| compound | measured | method | theoretical energy band gap [eV] |
|---|---|---|---|
| hexagonal diamond Si | band gap 1.2 eV (4-layer polytype, optical transmission) | GFN1-xTB (tight binding) | 0.5 |